Computed values

r2SCAN predicts that trigonal GeSi$_3$Sn$_4$ (space group P3m1, trigonal) (1 GPa) has an a-axis length of 4.183 Å, a unit-cell parameter c of 14.21 Å, a ρ of 4.872 g/cm3, a mean nearest-neighbour distance of 2.551 Å, a shortest Sn–neighbor distance in the first coordination shell of 2.581 Å and a maximum distance from Sn to its first-shell neighbors of 2.718 Å.

r2SCAN gives monoclinic AgCu$_4$Ir$_3$ (space group Cm, monoclinic) (-0.5% equibiaxial strain in (001)) an a-axis length of 18.16 Å, a unit-cell parameter b of 2.674 Å, a unit-cell parameter c of 4.545 Å, a ρ of 14.54 g/cm3, a mean nearest-neighbour distance of 2.598 Å and a shortest Cu–neighbor distance in the first coordination shell of 2.596 Å.

PBEsol predicts that tetragonal CoFePd$_6$ (space group P4/mmm, tetragonal) (5 GPa) has an a-axis length of 3.782 Å, a unit-cell parameter c of 7.577 Å, a ρ of 11.54 g/cm3, a mean nearest-neighbour distance of 2.673 Å, a shortest Co–neighbor distance in the first coordination shell of 2.673 Å and a maximum distance from Co to its first-shell neighbors of 2.674 Å.

In experiments on C20H16Br4InS8Se8 (P-1), a = 6.726, b = 8.362, c = 33.554 Å (293.1 K, X-ray diffraction, on the paper's own axes). r2SCAN+D3(BJ) gives C20H16Br4InS8Se8 (space group P-1) an a-axis length of 6.672 Å, a unit-cell parameter b of 8.184 Å, a unit-cell parameter c of 33.60 Å, a ρ of 2.867 g/cm3, a mean nearest-neighbour distance of 1.474 Å and a shortest In–neighbor distance in the first coordination shell of 2.505 Å.

r2SCAN predicts that orthorhombic CGe$_5$Si$_4$ (space group Imm2, orthorhombic) (+0.5% equibiaxial strain in (001)) has an a-axis length of 3.785 Å, a unit-cell parameter b of 3.786 Å, a unit-cell parameter c of 26.75 Å, a ρ of 4.223 g/cm3, a mean nearest-neighbour distance of 2.295 Å and a shortest Ge–neighbor distance in the first coordination shell of 2.357 Å.

r2SCAN predicts that Zr2CoNi3Ge3 (space group Amm2) (+2% biaxial strain in the (001) plane) has an a-axis length of 4.007 Å, a unit-cell parameter b of 10.19 Å, a unit-cell parameter c of 6.401 Å, a ρ of 8.074 g/cm3, a mean nearest-neighbour distance of 2.493 Å and a shortest Ni–neighbor distance in the first coordination shell of 2.384 Å.

r2SCAN predicts that orthorhombic CoGeHf (space group Pnma, orthorhombic) has an a-axis length of 6.446 Å, a unit-cell parameter b of 3.887 Å, a unit-cell parameter c of 7.126 Å, a ρ of 11.53 g/cm3, a mean nearest-neighbour distance of 2.487 Å and a shortest Hf–neighbor distance in the first coordination shell of 2.715 Å.

HSE06 gives tetragonal Al$_4$InPSb$_4$ (space group I-4, tetragonal) (1 GPa) an a-axis length of 9.565 Å, a unit-cell parameter c of 6.060 Å, a ρ of 4.437 g/cm3, a mean nearest-neighbour distance of 2.537 Å, a shortest Al–neighbor distance in the first coordination shell of 2.396 Å and a maximum distance from Al to its first-shell neighbors of 2.656 Å.

r2SCAN predicts that rhombohedral Ga$_6$GePd$_8$Sn (space group R3, rhombohedral) has an a-axis length of 7.011 Å, a unit-cell parameter c of 17.29 Å, a ρ of 9.887 g/cm3, a mean nearest-neighbour distance of 2.567 Å, a shortest Pd–neighbor distance in the first coordination shell of 2.540 Å and a maximum distance from Pd to its first-shell neighbors of 3.134 Å.

r2SCAN predicts that monoclinic GeS$_4$Sc$_6$Sn (space group C2/m, monoclinic) has an a-axis length of 20.10 Å, a unit-cell parameter b of 3.730 Å, a unit-cell parameter c of 6.578 Å, a ρ of 4.192 g/cm3, a mean nearest-neighbour distance of 2.643 Å and a cell angle beta (conventional cell) of 108.8 °.

r2SCAN+rVV10 gives LiFeI4 (space group P2/m) (spins ferromagnetic) an a-axis length of 7.081 Å, a unit-cell parameter b of 4.037 Å, a unit-cell parameter c of 7.096 Å, a ρ of 4.919 g/cm3, a mean nearest-neighbour distance of 2.785 Å and a cell angle beta (conventional cell) of 108.3 °.

r2SCAN predicts that orthorhombic CaCoY (space group Cmcm, orthorhombic) (nonmagnetic calculation) has an a-axis length of 3.932 Å, a unit-cell parameter b of 21.74 Å, a unit-cell parameter c of 3.842 Å, a ρ of 3.801 g/cm3 and a mean nearest-neighbour distance of 2.846 Å.

rev-vdW-DF2 predicts that trigonal S$_2$Se$_2$VZr (space group P-3m1, trigonal) has an a-axis length of 3.528 Å, a unit-cell parameter c of 11.78 Å, a ρ of 4.763 g/cm3, a mean nearest-neighbour distance of 2.534 Å, a shortest Zr–neighbor distance in the first coordination shell of 2.544 Å and a maximum distance from Zr to its first-shell neighbors of 2.544 Å.

HSE06+D3 gives C6Cl6 (space group P21/c) (+0.5% biaxial strain in the (100) plane) an a-axis length of 8.178 Å, a unit-cell parameter b of 3.961 Å, a unit-cell parameter c of 16.80 Å, a ρ of 1.950 g/cm3, a mean nearest-neighbour distance of 1.547 Å and a shortest C–neighbor distance in the first coordination shell of 1.397 Å.

r2SCAN gives tetragonal K$_2$N$_4$TiW (space group I-4, tetragonal) an a-axis length of 5.750 Å, a unit-cell parameter c of 8.402 Å, a ρ of 4.374 g/cm3 and a mean nearest-neighbour distance of 2.120 Å.

HSE06 predicts that tetragonal Cd$_2$Mg$_3$Te$_6$Zn (space group P-4m2, tetragonal) (uniaxially strained by +1% along [001]) has an a-axis length of 4.532 Å, a unit-cell parameter c of 19.55 Å, a ρ of 4.667 g/cm3, a mean nearest-neighbour distance of 2.776 Å, a shortest Zn–neighbor distance in the first coordination shell of 2.703 Å and a maximum distance from Zn to its first-shell neighbors of 2.703 Å.

r2SCAN predicts that rhombohedral BiO$_6$Sr$_2$Ti (space group R-3, rhombohedral) has an a-axis length of 5.843 Å, a unit-cell parameter c of 13.98 Å, a ρ of 6.364 g/cm3 and a mean nearest-neighbour distance of 2.104 Å.

r2SCAN gives Rh2In3 (space group P-3m1) an a-axis length of 4.488 Å, a unit-cell parameter c of 5.493 Å, a ρ of 9.536 g/cm3 and a mean nearest-neighbour distance of 2.723 Å.

Measurements on B12Hf (Fm-3m) find a = 7.377 Å. r2SCAN gives cubic B$_{12}$Hf (space group Fm-3m, cubic) an a-axis length of 7.369 Å, a ρ of 5.116 g/cm3 and a mean nearest-neighbour distance of 1.754 Å.

r2SCAN gives tetragonal AgFLaSb (space group P4/nmm, tetragonal) (uniaxially strained by -3% along [001]) an a-axis length of 4.340 Å, a unit-cell parameter c of 8.997 Å, a ρ of 7.596 g/cm3, a mean nearest-neighbour distance of 2.732 Å, a shortest Ag–neighbor distance in the first coordination shell of 2.845 Å and a maximum distance from Ag to its first-shell neighbors of 3.069 Å.

r2SCAN gives cubic Al$_2$Pd (space group Fm-3m, cubic) an a-axis length of 5.902 Å, a ρ of 5.181 g/cm3, a mean nearest-neighbour distance of 2.556 Å, a shortest Al–neighbor distance in the first coordination shell of 2.556 Å and a maximum distance from Al to its first-shell neighbors of 2.556 Å.

r2SCAN gives hexagonal BFe$_6$Si$_2$ (space group P-62m, hexagonal) (+3% equibiaxial strain in (0001)) an a-axis length of 6.339 Å, a unit-cell parameter c of 2.838 Å, a ρ of 6.760 g/cm3, a mean nearest-neighbour distance of 2.279 Å, a shortest Fe–neighbor distance in the first coordination shell of 2.099 Å and a maximum distance from Fe to its first-shell neighbors of 2.838 Å.

HSE06 gives monoclinic As$_2$BaO$_6$ (space group C2/c, monoclinic) (uniaxially strained by -0.75% along [001]) an a-axis length of 7.377 Å, a unit-cell parameter b of 17.88 Å, a unit-cell parameter c of 4.964 Å, a ρ of 4.956 g/cm3, a mean nearest-neighbour distance of 1.847 Å and a shortest O–neighbor distance in the first coordination shell of 1.651 Å.

PBEsol gives tetragonal Co$_5$MgTi$_4$ (space group P4/mmm, tetragonal) an a-axis length of 2.934 Å, a unit-cell parameter c of 14.84 Å, a ρ of 6.634 g/cm3 and a mean nearest-neighbour distance of 2.504 Å.

r2SCAN gives Ta6MoW4Ni (space group Imm2) (remark: doubtful: the differences between the cells may be largely numerical noise or rounding) an a-axis length of 4.531 Å.

r2SCAN predicts that HfTiMo2O10 (space group P-1) has an a-axis length of 5.604 Å, a unit-cell parameter b of 5.766 Å, a unit-cell parameter c of 7.533 Å, a ρ of 4.497 g/cm3, a mean nearest-neighbour distance of 1.794 Å and a shortest Hf–neighbor distance in the first coordination shell of 2.002 Å.

HSE06 predicts that monoclinic CdCu$_2$SSiTe$_3$ (space group Pc, monoclinic) has an a-axis length of 6.897 Å, a unit-cell parameter b of 7.164 Å, a unit-cell parameter c of 10.76 Å, a ρ of 5.486 g/cm3, a mean nearest-neighbour distance of 2.399 Å and a cell angle beta (conventional cell) of 129.0 °.

Experimentally, NbPt3 (Pmmn) has a = 4.564, b = 5.534 Å (cell quoted from ICSD 645212, on the paper's own axes). r2SCAN gives orthorhombic NbPt$_3$ (space group Pmmn, orthorhombic) (-1% equibiaxial strain in (001)) an a-axis length of 4.544 Å, a unit-cell parameter b of 5.516 Å, a unit-cell parameter c of 4.944 Å, a ρ of 18.17 g/cm3, a mean nearest-neighbour distance of 2.756 Å and a shortest Pt–neighbor distance in the first coordination shell of 2.755 Å.

r2SCAN predicts that rhombohedral Pb$_7$S$_3$SeTe$_3$ (space group R3m, rhombohedral) has an a-axis length of 4.415 Å, a unit-cell parameter c of 75.57 Å, a ρ of 7.841 g/cm3, a mean nearest-neighbour distance of 3.100 Å, a shortest S–neighbor distance in the first coordination shell of 3.014 Å and a maximum distance from S to its first-shell neighbors of 3.033 Å.

r2SCAN predicts that rhombohedral CrV$_3$Zr$_2$ (space group R-3m, rhombohedral) has an a-axis length of 5.348 Å, a unit-cell parameter c of 11.70 Å, a ρ of 6.657 g/cm3 and a mean nearest-neighbour distance of 2.614 Å.

r2SCAN+D3(BJ) predicts that Zr2NbReS8 (space group Imm2) has an a-axis length of 3.374 Å, a unit-cell parameter b of 24.62 Å, a unit-cell parameter c of 5.852 Å, a ρ of 4.905 g/cm3, a mean nearest-neighbour distance of 2.463 Å and a shortest Nb–neighbor distance in the first coordination shell of 2.495 Å.

PBEsol gives orthorhombic Au$_5$Cr (space group Cmmm, orthorhombic) an a-axis length of 4.088 Å, a unit-cell parameter b of 12.26 Å, a unit-cell parameter c of 4.037 Å, a ρ of 17.02 g/cm3, a mean nearest-neighbour distance of 2.844 Å and a shortest Au–neighbor distance in the first coordination shell of 2.842 Å.